CdClI in P21/m, No. 11, +1.2% uniaxial strain along [001]; DFT (LDA) (remark: doubtful: it relaxed to a cell whose proportions differ from the given one's by over 8%); energy difference ΔE with respect to the unstrained lattice: 0.547 meV atom⁻¹; uniaxial stress (+ tensile, − compressive): 0.546 GPa
Ta3Co7RuAl in P3m1, No. 156; HSEsol; average volume per atom: 13.1 Å^3/atom
Si3Ge6C in R3m; GFN1-xTB (tight binding); average volume per atom: 21.3 Å^3/atom
LuBi3Mo4N12 in C2; PET-OMAD-S (machine-learned potential); ΔEf: -0.20 eV/atom
rhombohedral lanthanum gallate, at 4.5 GPa; DFT-r2SCAN; average volume per atom: 11.6 Å^3/atom [experimental value: LaGaO3 (R-3c) at ambient pressure: volume 11.91 Å³/atom (diffraction)]
Cu4Al2InBS8 in C2, No. 5; DD-r²SCANH; theoretical lowest direct bandgap: 2.752 eV
Mn2RuGa in P4/mmm, on the lattice of Mn2FeGa; DFT-PBEsol; DOS within ~0.2 eV of EF: 1.023 states/eV per atom; avg. Fermi velocity vF: 2.585 10⁵ m/s; spin polarisation in the vicinity of the Fermi level: 31.57 %; highest spin magnetic moment among all atomic sites: 2.056 μB; E_MCA (positive: easy axis, negative: easy plane): 0.216 meV atom⁻¹; volumetric magnetocrystalline anisotropy Kmc (positive for easy axis, negative for easy plane): 2.981 MJ/m³
Mg8TiSi3S16 in Pm, No. 6; evGW0@r²SCAN; theoretical bandgap: 4.45 eV
NiPtAu2Ag4 in Pm, No. 6, +3% biaxial strain in the (001) plane; DFT-r2SCAN; maximum first-shell Au–neighbour separation r_max: 2.946 Å; strain component in the direction normal to (001): -2.836 %
HfZrTi2Si8 in Pm, No. 6; DFT-r2SCAN; smallest first-neighbour distance of zirconium: 2.689 Å; maximum first-shell Zr–neighbour separation r_max: 2.882 Å
In3GaAl3P7 in R3m, No. 160, +2% biaxial strain in the (0001) plane; DFT-r2SCAN; electron effective mass: 0.17 m_0
Ga4AlN2As3 in Imm2, No. 44; DFT-PBEsol; ΔEf: -0.28 eV/atom
Sr2AuO2I in R-3m; DFT (LDA); average volume per atom: 23.2 Å^3/atom
tetragonal scheelite BVO in I41/a, No. 88; DFT-r2SCAN; hole effective mass mh* harmonically averaged over directions: 1.175 m_0
RaCrS2 in P4/nmm, +1.5% biaxial strain in the (001) plane; TASK; DOS within ~0.2 eV of EF: 0.143 states/eV per atom; spin polarisation in the vicinity of the Fermi level: 100 %; highest spin magnetic moment among all atomic sites: 3.844 μB
WNi7 in Fm-3m, No. 225, +0.8% uniaxial strain along [111]; DFT-HSE06 (remark: doubtful); highest spin magnetic moment among all atomic sites: 1.039 μB
NbV3Mo2Si2 in Pmm2, No. 25, +1% uniaxial strain along [010]; r²SCAN+SOC; DOS within ~0.2 eV of EF: 0.611 states/eV per atom
BeZnTe2 in P-4m2, No. 115, +1.5% biaxial strain in the (001) plane; DFT-PBEsol; εs: 10.2
Ti2Ag in I4/mmm, No. 139, +1.5% uniaxial strain along [100]; DFT-PBEsol; average volume per atom: 16.7 Å^3/atom
Sr2Se3 in P-1, No. 2; DFT (LDA); ΔEf: -1.61 eV/atom
Mg2SnTe4 in I-42m; evGW0@PBEsol; theoretical bandgap: 2.11 eV
Fe14AlPb in Cmmm; DFT-r2SCAN; theoretical bandgap: 0.00 eV
Al2Se3 in Pna21, +1.6% uniaxial strain along [100]; DFT-r2SCAN (remark: doubtful); electron effective mass: 0.17 m_0
Sc6AlSn in P4/mmm, No. 123, +3% shear strain between [001] and [100]; r²SCAN+SOC; theoretical bandgap: 0.00 eV
RhCo in Pm-3m; WC (remark: doubtful: it includes the strain energy of another functional's geometry); ΔEf: 0.21 eV/atom
MnRu2PtNi4 in P4/mmm; DFT (LDA); μ_orb of the most magnetic element: 0.039 μB; νH: 0.305; longitudinal sound velocity vl (polycrystalline): 5.960 km s⁻¹; polycrystalline transverse sound velocity: 3.158 km s⁻¹; Debye temperature ΘD from the average sound velocity: 464.7 K
NbMnGa in P63/mmc, No. 194; DFT (LDA) (remark: doubtful); spin polarisation in the vicinity of the Fermi level: -36.56 %
YGaO3 in Imma; HSE03; theoretical lowest direct bandgap: 5.440 eV
RbNaZnS2 in C2/c, No. 15; DFT-HSE06; theoretical bandgap: 3.42 eV
Ni12AlP3 in P4/mmm, at 12 GPa; DFT-HSE06; DOS within ~0.4 eV of EF: 0.373 states/eV per atom
CsIH6 in R-3m, No. 166; MS1; ΔEf: 0.65 eV/atom
Fe6GaGe in P4/mmm, No. 123; TM; DOS within ~0.2 eV of EF: 0.416 states/eV per atom; spin polarisation in the vicinity of the Fermi level: -54.97 %; highest spin magnetic moment among all atomic sites: 2.341 μB